DFT results

Formula  Symmetry  Case  Method  Cell volume per atom [Å3/atom]  experiment
monoclinic ordered Hg0.25Zn0.5Cd0.25S0.25Se0.75  Cm  -  Stillinger-Weber (force field)  24  -
tetragonal RuTa3W2  P4/mmm  -  GGA-PBEsol  16  -
rhombohedral Ga4HgP4Te  R3m  under biaxial strain of -2.4% in the (0001) plane  GGA-PBEsol  22  -
YVOSe2  C2/m  -  HISS  18  -
LaScNb2O8  I-4  -  r2SCAN+D3(BJ)-ATM  12  -
cubic Co3Cr  Pm-3m  -  GGA-PBEsol  10  -
PtAsTe  Pmn21  -  r²SCAN  22  -
cubic ordered Mg0.75Hg0.25S  P-43m  pressurized to 3 GPa  r²SCAN  22  -
tetragonal silver indium telluride  I-42m  under biaxial strain of +1% in the (110) plane  GAM  41  unstrained AgInTe2 (I-42d): volume = 33.02 Å³/atom (diffraction)
orthorhombic PbSn  Pmma  -  TPSS  39  -
tetragonal CoNbPtSi2  I-4m2  -  HSE12  14  -
ZnGa7  Fm-3m  -  PET-OMat-S (machine-learned potential)  18  -
cubic KLi2P  Fm-3m  -  HSE  18  -
cubic AgSnY2  Fm-3m  -  r2SCAN-L  25  -
Zn2STe  P-4m2  +1.6% uniaxial strain along [001]  Stillinger-Weber (force field)  24  -
Ti3WPd2  Cmmm  at 3 GPa  HSE12s+SOC  15  -